DFT results

Sb2PI (space group R-3m), at 4.5 GPa by PET-OMat-S (machine-learned potential) => mean atomic volume 25.3 Å^3/atom
trigonal Y2CdSe4 (space group P3m1), 1 GPa by PBE => calculated band gap Eg 0.48 eV
monoclinic ZnCdSSe (space group Pm), +1% [010] uniaxial strain by PET-OMAD-S+D3(BJ) (machine-learned potential) => E(ε) − E(0) 0.425 meV atom⁻¹, uniaxial stress (tension positive) 0.608 GPa
InP by HSE06 => calculated band gap Eg 1.05 eV [observed: band gap 1.35 eV (sphalerite, at Γ)]
orthorhombic Cu2WS2Se2 (space group Fmm2) by PBE+D3(BJ) => calculated band gap Eg 1.17 eV
TiO2(B) (space group C2/m), under biaxial strain of +1.5% in the (001) plane by LDA => mean atomic volume 11.8 Å^3/atom [observed: unstrained TiO2 (P42/mnm): volume 10.39 Å³/atom (diffraction)]
orthorhombic VWC2 (space group Pmm2), under biaxial strain of -4.5% in the (001) plane by SCAN => average DOS within approximately ±0.2 eV of the Fermi level 0.592 states/eV per atom, average band velocity magnitude at EF 3.473 10⁵ m/s
monoclinic In2AlGaMg2O8 (space group Pm) by SevenNet-l3i5 (machine-learned potential) => mean atomic volume 11.8 Å^3/atom
orthorhombic Cr2Te2O7 (space group Imma) by PBE+U => lattice constant a 7.465 Å, unit-cell edge length b 10.27 Å, c-axis lattice parameter 7.361 Å
cubic TiSiO4 (space group F-43m) by PBE => static dielectric constant ε0 5.0 [observed: Ti0.5Si0.5O2 (alloy): static permittivity 23 (sol-gel film calcined at 600 C, 0.5 kHz to 13 MHz, approximate)]
CrTa (space group Cmmm), on the lattice of GaTa by PBE => average DOS within approximately ±0.2 eV of the Fermi level 1.126 states/eV per atom, average band velocity magnitude at EF 4.023 10⁵ m/s, maximum site-projected spin moment 0.000 μB
orthorhombic KLiMn2O4 (space group Pmm2) by PBEsol (remark: doubtful) => average electron effective mass 3.22 m₀
monoclinic Ag4V3CoO8 (space group C2/m) by PBE+U => lattice constant a 12.88 Å, unit-cell edge length b 6.175 Å, c-axis lattice parameter 5.366 Å, conventional unit cell angle β 105.0 degrees
orthorhombic ScIn2AlN4 (space group Pmm2) by r²SCAN+D3(BJ)-ATM => mean atomic volume 11.2 Å^3/atom
orthorhombic In3PSb2 (space group Imm2), +1.5% [100] uniaxial strain by revPBE+D3 => mean atomic volume 32.6 Å^3/atom
monoclinic SnSiGe2 (space group Cm), -1% [100] uniaxial strain by PBE => mean atomic volume 25.7 Å^3/atom